1. olivine lithium ferrophosphate: r2SCAN0 calculated E_g^dir 5.43 eV
2. KCu3S2 (C2/m), geometry optimized with r2SCAN: GLLB-SC calculated E_g^dir 1.75 eV [expt.: band gap 1.46 eV (powder, UV-vis absorption)]
3. antifluorite dilithium oxide: r2SCAN0 calculated E_g^dir 8.55 eV
4. red bronze KMo3O9, geometry optimized with r2SCAN: DD-RSH-CAM with spin-orbit coupling calculated E_g^dir 1.35 eV
5. lanthanum copper oxytelluride (P4/nmm), geometry optimized with r2SCAN: LC-ωPBE calculated E_g^dir 6.51 eV [expt.: band gap 2.3 eV (ZrCuSiAs type)]
6. Ba2TiGe2O8 (Cmm2): HSE06+D3 calculated E_g^dir 5.77 eV
7. InSb2S4Cl (C2/m): HSEsol calculated E_g^dir 2.22 eV [expt.: band gap 1.8 eV (UV-vis diffuse reflectance)]
8. CsCl-type CsAu (Pm-3m): r2SCAN0 calculated E_g^dir 2.73 eV